Simulation summary

Compound  Space group  Case  Theory  Cell volume per atom [Å³ per atom]  measured
KYS2  R-3m  -  PET-MAD-S 1.6 (machine-learned potential)  25.9  volume 25.54 Å³/atom (293 K, diffraction)
V2SSe2  P-3m1  -  PBE+D3(BJ)  22.7  -
Sn₂KI₅  I4/mcm  -  r²SCAN  40.1  -
Ni₃W₂Si Laves phase  -  -  GGA-PBE  12.3  -
alpha-BeI2  Ibam  -  MACE-MPA-0+D3(BJ) (machine-learned potential)  32.1  volume 34.29 Å³/atom (diffraction)
SnZrSr₂O₆  P4/mmm  -  MACE-MPA-0 (machine-learned potential)  14.3  -
BiSbTe₃  P2₁/m  -1% biaxial strain in the (001) plane  LDA  32.1  -
ordered Sn₀.₅Ge₀.₅Pb₃  P4̄2m  +0.75% biaxial strain in the (001) plane  GGA-PBE  40.5  -